First-principles data

Calculations on TiIrSi in Pnma with MS1 yield an enthalpy of formation of -0.97 eV atom⁻¹. Calculations on FeSi5 in I4/mcm (on the lattice of FeGa5) with r2SCAN yield a net spin moment of 0.34 μB per atom. Calculations on Y6Si2PTe3 in C2/m (+3% biaxial strain in the (001) plane) with PBEsol yield a calculated band gap Eg of 0.00 eV. With HSE06, we obtain for Sr3Sb2O8 in R-3m (+2% biaxial strain in the (0001) plane, other dimensions held) a calculated band gap Eg of 4.29 eV. Calculations on PbNiC2O6 in R-3m with r2SCAN (remark: doubtful) yield an electron band mass of 1.80 mₑ. Experimentally, BiSeI (Pnma) has an optical gap of 1.32 eV (light polarised E perpendicular to c). Calculations on BiSeI in P21/m with MVS yield a calculated band gap Eg of 2.04 eV. Calculations on Sn5SSe3Te in I4mm (+2% uniaxial strain along [001]) with HSE06 yield a calculated band gap Eg of 0.26 eV. With HSE06, we obtain for Y3Co7Cu2 in R-3m (on the lattice of Y3Co7Pt2) a calculated band gap Eg of 0.00 eV. With r2SCAN, we obtain for magnesium sesquicarbide in Pnnm (at 12 GPa) an average volume per atom of 11.3 Å^3/atom. With PBEsol, we obtain for ScAsSb in P4/nmm a density ρ of 6.122 g/cm^3, an average nearest-neighbor distance of 2.740 Å, a lattice constant a of 4.078 Å, a c-axis lattice parameter of 7.883 Å and an average distance from the Sc site to its 9 nearest neighbors of 3.016 Å. With SCAN+rVV10, we obtain for Mn2O3 in R-3 (-3% biaxial strain in the (0001) plane, other dimensions held) a net spin moment of 1.60 μB per atom. With LDA, we obtain for Ba2RhPdSn4 in Amm2 (remark: doubtful: it includes the strain energy of another functional's geometry) an enthalpy of formation of -0.72 eV atom⁻¹. When TiNiSn (F-43m) is measured, the volume is 17.47 Å³/atom (diffraction). With r2SCAN, we obtain for half-Heusler titanium nickel tin an average volume per atom of 17.2 Å^3/atom. Calculations on Ta3WS6 in R3 with HSE06 yield a DOS within ~0.2 eV of EF of 0.403 states/eV per atom. With r2SCAN, we obtain for KAuS2O8 in P-1 an enthalpy of formation of -1.36 eV atom⁻¹. With PBEsol, we obtain for HfZrFe7 in Cm a DOS within ~0.2 eV of EF of 1.019 states/eV per atom, a spin polarization ratio near the Fermi energy of -22.24 % and a maximum local spin moment of 2.125 μ_B. With HSE06, we obtain for Tl2TaSCl5 in I4mm an enthalpy of formation of -1.24 eV atom⁻¹. Calculations on Nb15Co in Cmmm (+0.8% uniaxial strain along [010]) with r2SCAN yield a distance from Nb to its farthest first-shell neighbor of 3.340 Å and a ⟨ε⊥⟩ of -0.319 %. With r2SCAN, we obtain for CdZn4S2Se3 in I-4m2 an average volume per atom of 22.5 Å^3/atom. With PBEsol, we obtain for SnGeSeTe in R3m (remark: doubtful: the gap is so narrow that the bands may be inverted) an electron band mass of 0.12 mₑ. With MACE-MPA-0 (machine-learned potential), we obtain for Bi2CuAgO4 in P-6m2 an enthalpy of formation of -0.95 eV atom⁻¹. Calculations on VCr5 in Cmmm with PBEsol yield a lowest optical phonon frequency at Γ (imaginary shown as negative) of 186.8 cm^-1. With r2SCAN+rVV10, we obtain for C14H6Mn2O6 in P-1 (at 3 GPa) (remark: doubtful) an electron band mass of 5.35 mₑ. With TPSS, we obtain for Cd3SSe2 in P3m1 (remark: doubtful: it includes the strain energy of another functional's geometry) an enthalpy of formation of -0.60 eV atom⁻¹. With rev-vdW-DF2, we obtain for C6H4ClNO in P21 (-2% biaxial strain in the (100) plane) (remark: doubtful) a reciprocal of the direction-averaged inverse hole effective mass of 2.494 mₑ. Calculations on Pb2MnZnO2SeS in P3m1 with MACE-MPA-0 (machine-learned potential) yield a G_Hill of 9.84 GPa, a Hill Young's modulus EH of 27.31 GPa, a C11 of 59.14 GPa, a C12 of 27.86 GPa, a C13 of 33.55 GPa and a C33 of 54.51 GPa. Calculations on Rh8Co in I4/mmm (at 6 GPa) with PBEsol yield a DOS within ~0.2 eV of EF of 1.404 states/eV per atom and a spin polarization ratio near the Fermi energy of 9.88 %. Calculations on Y4N3 in R-3m with r2SCAN yield a lattice constant a of 3.488 Å, a c-axis lattice parameter of 34.58 Å, a density ρ of 5.437 g/cm^3, an average nearest-neighbor distance of 2.384 Å, a shortest N–X distance (X in the first shell) of 2.349 Å and a distance from N to its farthest first-shell neighbor of 2.535 Å. With vdW-DF2, we obtain for ordered AlAs0.8Sb0.2 in I-4 (+0.75% uniaxial strain along [001]) an average volume per atom of 26.3 Å^3/atom. Calculations on Zr5TaSiC3 in P3m1 with LDA yield an average volume per atom of 15.7 Å^3/atom. Calculations on LiYbSi in P-6m2 with MACE-MPA-0 (machine-learned potential) yield a bulk elastic modulus of 33 GPa. Calculations on Co2Al3 in P-3m1 with PBEsol yield an enthalpy of formation of -0.46 eV atom⁻¹.